[HSE06] MgZnW2O8 (magnesium zinc tungsten oxide) in #3, +3% biaxial strain in the (001) plane: computed smallest direct gap = 4.364 eV
[PBE0] rocksalt KCl: computed smallest direct gap = 7.131 eV; vs experimental value: band gap = 8.7 eV (single crystal, direct)
[PBE] Li3AuO3 in P42/mnm: computed smallest direct gap = 2.081 eV
[PBE0] wurtzite CdTe in P63mc: computed smallest direct gap = 2.153 eV; vs experimental value: CdTe (P63mc): band gap = 1.47 eV (film, UV-Vis absorption)
[revPBE] HfZrO4 (hafnium zirconium oxide) in #115, +3.6% uniaxial strain along [001], other dimensions held: computed smallest direct gap = 4.373 eV
[HSE06@PBE] HfSnS4 (hafnium tin sulfide) in #164, +1.6% uniaxial strain along [11-20]: computed smallest direct gap = 2.604 eV
[PBE] PbSnSi2O8 in #47 (remark: doubtful: the gap is so narrow that the bands may be crossed or inverted): computed smallest direct gap = 0.092 eV
[PBEsol] BaSeO3 in #11: computed smallest direct gap = 3.764 eV
[rev-vdW-DF2] GaB5N3P3 in #187, at 1 GPa: computed smallest direct gap = 0.615 eV
[HSE06] ceria (CeO2): computed smallest direct gap = 3.663 eV; vs experimental value: smallest direct gap = 3.27 eV (cubic fluorite, powder, UV-vis absorption)
[PBE0@PBE] Rb2K3Cl5 in C2/m, +2% biaxial strain in the (001) plane: computed smallest direct gap = 7.279 eV
[HSE06@PBE] rock-salt PbTe in Fm-3m: computed smallest direct gap = 0.982 eV; vs experimental value: smallest direct gap = 0.32 eV (rocksalt, 300 K, direct)
[PBE] Zr3HfO8 (zirconium hafnium oxide) in #115, on the lattice of Zr3TiO8: computed smallest direct gap = 4.296 eV
[r²SCANh] ScIn2GaO6 (scandium indium gallium oxide) in #146: computed smallest direct gap = 4.262 eV
[GLLB-SC] Ga2AlAs3 (gallium aluminum arsenide) in #44, +1.6% uniaxial strain along [010], other dimensions held: computed smallest direct gap = 1.185 eV
[TPSS] In8GeSiO16 in #2, at 6 GPa: computed smallest direct gap = 1.433 eV
[PBEsol] lonsdaleite (C) in P63/mmc, at 2 GPa: computed smallest direct gap = 4.920 eV; vs experimental value: C (diamond, Fd-3m) at ambient pressure: smallest direct gap = 7.4 eV (300 K)
[PBE0@PBE] AlNbO4 (aluminum niobium oxide) in #115, at 5 GPa: computed smallest direct gap = 4.965 eV
[LDA] BiOF in #166: computed smallest direct gap = 3.042 eV; vs experimental value: BiOF (P4/nmm): band gap = 3.64 eV
[PBE] LaLuS3 (lanthanum lutetium sulfide) in #156: computed smallest direct gap = 2.338 eV
[HSE06@PBE] NbReS4, sheet: computed smallest direct gap = 1.980 eV
[r²SCAN+D3(BJ)] Janus SnSSe in P3m1, at 1.5 GPa: computed smallest direct gap = 1.521 eV
[HSE06] NbTaLiCsO6 in #160: computed smallest direct gap = 4.176 eV
[mBJ] YNbO4 (yttrium niobium oxide) in #65: computed smallest direct gap = 3.370 eV; vs experimental value: YNbO4 (monoclinic fergusonite, C2/c): band gap = 4.55 eV (powder, UV-vis diffuse reflectance)